Simulation summary

DFT-HSE06 run on GeSi5C6 (P31m, #157), ε_biax = -0.5% in the (10-10) plane finished: calculated band gap = 3.25 eV
DFT-PBEsol run on NiO (nickel oxide) (R-3m, #166) finished: volume = 8.7 Å³/atom; vs lab value: NiO (Fm-3m): volume = 9.08 Å³/atom (diffraction)
DFT-PBE run on elpasolite Cs2LiLaCl6 (Fm-3m, #225), external pressure of 2 GPa finished: calculated band gap = 4.88 eV
DFT-PBEsol run on In4Ga2P3As3 (Cm, #8), -2.25% axial strain in the [001] direction finished: lattice constant a = 18.22 Å, lattice constant b = 4.116 Å, lattice constant c = 8.078 Å, density = 5.153 g/cm³, mean distance to the nearest neighbour = 2.481 Å, shortest distance from P to its first shell of neighbours = 2.412 Å
DFT-PBE run on LuCoSn intermetallic (Pnma, #62) finished: volume = 19.2 Å³/atom
RPBE run on Mg2C2O3Se3 (C2) (remark: without LO-TO splitting) finished: top optical phonon = 1645 cm-1
DFT-PBEsol run on ilmenite-type MgSnO3 (R-3, #148), +1.5% axial strain in the [0001] direction finished: lattice constant a = 5.263 Å, lattice constant c = 14.31 Å, density = 5.543 g/cm³, mean distance to the nearest neighbour = 2.048 Å, shortest distance from Sn to its first shell of neighbours = 2.043 Å, longest distance from Sn to its first shell of neighbours = 2.141 Å; vs lab value: unstrained MgSnO3 (rhombohedral, R-3): a = 5.234 Å
DFT-r2SCAN run on cubic diamond (C) (remark: without LO-TO splitting) finished: top optical phonon = 1323 cm-1; vs lab value: highest zone-centre phonon = 1332 cm⁻¹ (diamond, single crystal, T2g, Raman)
PET-OMat-S (machine-learned potential) run on PdFe intermetallic (C2/m, #12) finished: energy of formation = -0.05 eV/atom
MACE-MPA-0 (machine-learned potential) run on SnGeSi2Se8 (Pmmm, #47) finished: lowest optical phonon at the zone centre (negative if imaginary) = -74.48 cm⁻¹
DFT-r2SCAN run on ScPb2BiO6 (scandium lead bismuth oxide) (Amm2, #38) finished: volume = 14.7 Å³/atom
DFT-PBEsol run on InGaAl4N6 (indium gallium aluminum nitride) (Cm, #8), ε_biax = +1.6% in the (100) plane (remark: doubtful) finished: hole mass (harmonic mean over directions) = 0.878 m_e
DFT-r2SCAN run on PbCaHf2O6 (lead calcium hafnium oxide) (I-42m, #121) finished: energy of formation = -3.27 eV/atom
DFT-PBE run on TiWSe5 (titanium tungsten selenide) (I4mm, #107) finished: volume = 38.0 Å³/atom
DFT-PBEsol run on Ta2O5 (tantalum oxide) (Cm, #8), applied [100]–[010] shear of +3% finished: hole mass (harmonic mean over directions) = 2.277 m_e, energy relative to the unstrained cell = 2.607 meV/atom, shear stress = 2.118 GPa
PBE+U run on cubic perovskite SnTiO3 finished: bulk modulus = 172 GPa; vs lab value: SnTiO3 (R-3): bulk modulus = 23 GPa (synchrotron powder diffraction in a diamond anvil cell to 19 GPa)